DFT results

compound & symmetry & system & method & remark & result & observed \\
\hline
rhombohedral ZnAl4As4S & R3m, rhombohedral & biaxial ε∥ = -2.4%, (0001) plane & LDA & - & hole mass (harmonic mean over directions) 0.293 m_e & - \\
orthorhombic Ca4ZnCu5In2 & Amm2, orthorhombic & - & PET-OMAD-S (machine-learned potential) & - & formation energy -0.21 eV/atom & - \\
MoCoGaC & P63mc & - & vdW-DF3-opt1 & doubtful: it includes the strain energy of another functional's geometry & energy relative to the P-3m1 structure -12.70 meV/atom & - \\
Zn2LaSi2 & P4/mmm & - & PBEsol & - & volume 18.1 Å³/atom & - \\
rhombohedral Ba2TlNbO6 & R-3, rhombohedral & - & MACE-MPA-0 (machine-learned potential) & - & formation energy -2.46 eV/atom & - \\
trigonal SrY2S3 & P-3m1, trigonal & initial structure: P-3m1, variant 1 & r2SCAN-L & - & density of states within about 0.4 eV of the Fermi level 0.361 states/eV per atom & - \\
tetragonal CaPbMo2O8 & I-4, tetragonal & - & BEEF-vdW & - & mean electron effective mass 2.21 m_e & - \\
orthorhombic RhCo2Ni & Pmm2, orthorhombic & biaxial ε∥ = -0.75%, (001) plane & PBEsol & - & mean in-plane stress, positive in tension -3.361 GPa & - \\
rhombohedral Li4Zn3 & R-3m, rhombohedral & initialized in the C2/m phase & PET-OMAD-S (machine-learned potential) & without LO-TO splitting & highest zone-center phonon frequency 400 cm-1 & - \\
monoclinic C2H4N2O2 & P2_1/c, monoclinic & - & r2SCAN & doubtful: it includes the strain energy of another functional's geometry & formation energy -0.46 eV/atom & formation enthalpy -331 kJ/mol (from enthalpy of combustion) \\
Ge2TeS3 & C2 & -1% uniaxial strain along [010] & PBEsol & - & onset of strong absorption (10 per μm) 2.007 eV; reflectance at 589 nm 34.40 %; refractive index at 589 nm 3.712; extinction coefficient at 589 nm 0.655; refractive index at 193 nm 1.937; extinction coefficient at 193 nm 1.914 & - \\
BeCd3Te3S & R3m & - & TPSS & - & mean electron effective mass 0.13 m_e & - \\